Calculated properties

Task: estimate the rSCAN result for Mg2LiTlSe4 (Cm, monoclinic).
Answer: calculated band gap 0.9 eV

Task: estimate the HSE result for CaY3Pt4Zn2 (C2) (on the lattice of CaY3Pt4Cd2).
Answer: calculated band gap 0.0 eV

Q: What does DD-r2SCANH give for CuGaCl4 (I-4, tetragonal)?
A: The calculated band gap is 5.6 eV.

Q: What does HSE give for chalcostibite CuSbS2 (Pnma) (+0.5% uniaxial strain along [001])?
A: The calculated band gap is 1.6 eV.
Measurements on CuSbS2 (Pnma) find a band gap of 1.5 eV (direct, p-type).

Q: What does r²SCAN give for MgHf2Au3 (P4/mmm, tetragonal) (at 5 GPa)?
A: The calculated band gap is 0.0 eV.

Q: What does HSE give for TlPF6 (R-3m, rhombohedral) (+0.8% biaxial strain in the (0001) plane)?
A: The calculated band gap is 7.4 eV.

Q: What does GGA-PBEsol give for scheelite-type LuVO4 (I4_1/a, tetragonal) (+0.5% biaxial strain in the (110) plane)?
A: The calculated band gap is 2.5 eV.
Measurements on LuVO4 (I41/amd) find an optical gap of 3.76 eV (at an unstated temperature, by optical absorption, on a single crystal).

Task: estimate the MS2 result for BaSrCuAg (F-43m, cubic).
Answer: calculated band gap 0.0 eV

Task: estimate the M08-SO result for ordered As2Se1.5Te1.5 (Cm, monoclinic) (-3% biaxial strain in the (100) plane, other dimensions held).
Answer: calculated band gap 2.3 eV
Experiment gives unstrained As2Se1.5Te1.5 (alloy, amorphous) an optical gap of 0.94 eV (optical absorption edge).

Q: What does r²SCAN give for Cd2HgZn2S5 (R3m, rhombohedral)?
A: The calculated band gap is 1.1 eV.

Q: What does TASK give for B7NP6 (R3) (on the lattice of B7NAs6)?
A: The calculated band gap is 2.1 eV.

Task: estimate the HSE result for Ag2HgSiSe4 (I-42m, tetragonal) (+6.75% shear strain between [110] and [001]).
Answer: calculated band gap 0.8 eV

Q: What does HSE03+SOC give for ordered MoGe0.5Si1.5 (C2, monoclinic) (on the lattice of Ti2GeSi3)?
A: The calculated band gap is 0.0 eV.

Task: estimate the HSE result for ZrCoNiSi2 (I-4m2, tetragonal) (+1% uniaxial strain along [001]).
Answer: calculated band gap 0.0 eV

Task: estimate the HSE result for Fr2ZnCdI6 (P-3m1, trigonal) (on the lattice of Fr2MgZnI6).
Answer: calculated band gap 2.9 eV

Q: What does PBEsol+DMFT give for TaRhPt (P63/mmc) (on the lattice of TaRhCo)?
A: The calculated band gap is 0.0 eV.

Task: estimate the HSE result for NaAlZrO4 (I-4, tetragonal).
Answer: calculated band gap 5.8 eV

Q: What does GGA-PBEsol give for Sr4PbTeSe4 (I4/m, tetragonal)?
A: The calculated band gap is 1.7 eV.

Task: estimate the r2SCAN0 result for BaCu2GeS3Se (P1, triclinic) (+1% biaxial strain in the (100) plane).
Answer: calculated band gap 2.9 eV

Q: What does HSE give for AuMgCu2 (P4/mmm)?
A: The calculated band gap is 0.0 eV.

Task: estimate the SCAN0 result for Mg2CdZnO4 (P-4m2) (at 8 GPa).
Answer: calculated band gap 4.0 eV

Task: estimate the PBE0 result for Pb3Zn2Te5 (I-4m2, tetragonal).
Answer: calculated band gap 1.3 eV

Task: estimate the TASK result for ordered Mg0.5Zn0.5O (P4/mmm, tetragonal) (3 + 3 superlattice).
Answer: calculated band gap 3.4 eV
Experimentally, Mg0.5Zn0.5O (alloy) has a band gap of 4.5 eV (film, metastable solid solution).

Q: What does RS-DDH give for CsZn2BO3Cl2 (R32, rhombohedral) (-1.5% biaxial strain in the (0001) plane, other dimensions held)?
A: The calculated band gap is 7.7 eV.

Task: estimate the GGA-PBEsol result for In3Al3P5As (Cm, monoclinic) (on the lattice of In3Al3P5Sb).
Answer: calculated band gap 1.3 eV

Task: estimate the DFT-LDA result for alpha-ZnP2.
Answer: calculated band gap 1.3 eV
As measured, it has a band gap of 2.22 eV (4.2 K, indirect absorption edge).

Q: What does DD-PBE0+SOC give for HSbS2 (C2/m, monoclinic) (+1.6% biaxial strain in the (010) plane)?
A: The calculated band gap is 2.0 eV.

Task: estimate the HSE result for Sc2Al3AgSe8 (Imm2, orthorhombic).
Answer: calculated band gap 1.1 eV

Task: estimate the HSE result for HfTi2C3 (P-3m1, trigonal) (at 5 GPa).
Answer: calculated band gap 0.0 eV

Task: estimate the r2SCAN+SOC result for InGa4As2P3 (R3m, rhombohedral) (on the lattice of InAl4As2P3).
Answer: calculated band gap 1.0 eV

Task: estimate the GGA-PBEsol result for Ba2AgP (R-3m, rhombohedral).
Answer: calculated band gap 0.6 eV

Task: estimate the r2SCAN+D3(BJ) result for Al5N4 (R-3m, rhombohedral).
Answer: calculated band gap 0.0 eV